How well do first-principles methods describe C6Br6 (P21/c)?

### Bulk modulus
| source | value | notes |
|---|---|---|
| PET-MAD-S 1.6+D3(BJ) (machine-learned potential) | 13.08 GPa | calculated |
| rVV10 | 16.9 GPa | calculated |
| r²SCAN+D3(BJ) | 12 GPa | calculated |
| experiment | 9.1 GPa | experimental value quoted from Vaidya and Kennedy 1971 |